Simulation summary

Formula & Symmetry & System & Functional & Atomic volume [A^3/atom] & observed \\
\hline
Ba4Mg3Zn & P4/mmm & +2.4% biaxial strain in the (001) plane & PET-MAD-S 1.6 (machine-learned potential) & 40.6 & - \\
La3In2Ga & P-3m1 & +1.6% biaxial strain in the (11-20) plane & r²SCAN & 30.3 & - \\
Ga5Al3Se5S3 & P3m1 & at 6 GPa & PET-OMat-S+D3(BJ) (machine-learned potential) & 20.6 & - \\
orthorhombic RuMnNb$_4$ & Pmmn & - & r²SCAN & 16.0 & - \\
monoclinic La$_2$Ba$_2$O$_5$ & P2$_1$/c & - & PBEsol & 17.6 & - \\
orthorhombic In$_4$AgCuAu$_2$Te$_8$ & Amm2 & (001) in-plane biaxial strain of +1% & PBEsol & 31.9 & - \\
rhombohedral NbSeSH & R3m & uniaxially strained by -3% along [11$\bar{2}$0] & rVV10 & 16.1 & - \\
monoclinic CaSb$_4$ & P2$_1$/c & - & r²SCAN & 36.6 & - \\
cubic IrMoTaV & F$\bar{4}$3m & - & HSE06 & 15.0 & - \\
orthorhombic NiTiSi & Pnma & uniaxially strained by -1% along [100] & r²SCAN & 12.9 & unstrained NiTiSi (Pnma): volume = 13.19 Å³/atom (diffraction) \\
monoclinic VMgF$_6$ & C2/m & (100) in-plane biaxial strain of -1% & PBEsol & 13.2 & - \\
C14 TaCo2 & P63/mmc & +3% uniaxial strain along [11-20] & PBEsol & 12.3 & unstrained TaCo2 (Fd-3m): volume = 12.59 Å³/atom (diffraction) \\
trigonal ZnHgSeTe & P3m1 & - & PBEsol & 28.5 & - \\
monoclinic TiCaK$_2$Se$_4$ & P2/m & - & r²SCAN & 26.9 & - \\
orthorhombic NiPt & Pmmn & uniaxially strained by +2% along [001] & PBEsol & 13.0 & - \\
HfTiCo2B6 & C2/m & at 10 GPa & PET-OMAD-S (machine-learned potential) & 8.2 & - \\
cubic AlCdPdHf & F$\bar{4}$3m & - & HSE06 & 17.7 & - \\
trigonal Ti$_2$NbSi$_2$C$_5$ & P3m1 & - & MACE-MPA-0 (machine-learned potential) & 12.3 & - \\
rhombohedral Al$_4$NiYSi$_2$ & R$\bar{3}$m & - & PET-OMat-S (machine-learned potential) & 18.3 & - \\
Cu7Sn & Fm-3m & - & r2SCAN-L & 13.0 & - \\
triclinic FeCuBr$_2$I$_2$ & P1 & (010) in-plane biaxial strain of -1% & HSE06 & 36.4 & - \\
orthorhombic NiMo$_3$W$_2$ & Pmmm & - & HSE06 & 15.0 & - \\
beta-arsenic(III) telluride & R$\bar{3}$m & - & MACE-MPA-0+D3(BJ) (machine-learned potential) & 26.8 & As2Te3 (C2/m): volume = 28.45 Å³/atom (diffraction) \\
monoclinic IrCo$_2$Mn$_3$Si$_6$ & C2/m & - & HSE12s & 10.6 & - \\